## TaSe2 (R-3m), 2D sheet, 3 layers
HSE06+D3(BJ) results
E_vac − EF: 4.75 eV
experimental value: TaSe2 (P63/mmc): work function 5.5 eV (film, 4 layers, in-situ ultraviolet photoemission)

## Ni3Cu (C2/m), (010) facet, 6.2 Å film
r2SCAN meta-GGA results
E_vac − EF: 4.49 eV

## HfTi2Al4 (I4/mmm), (101) facet, 8.3 Å film
SOGGA results
E_vac − EF: 4.39 eV

## Cr2AlC (R3m), (11-20) facet, 5.6 Å film
HISS results
remark: doubtful
E_vac − EF: 4.30 eV

## In2Ga2BAs5 (I-4m2), (100) facet, 5.9 Å film
DFT (PBEsol) results
E_vac − EF: 4.82 eV

## NbNiAs (Pnma), (001) facet, 7.2 Å film
SG4 results
E_vac − EF: 3.80 eV

## HfCuSiAs (P4/nmm), (100) surface, 5.4 Å film
AM05 results
E_vac − EF: 4.47 eV

## IrNi (R-3m), (10-10) surface, 4.6 Å film
r2SCAN meta-GGA results
E_vac − EF: 5.15 eV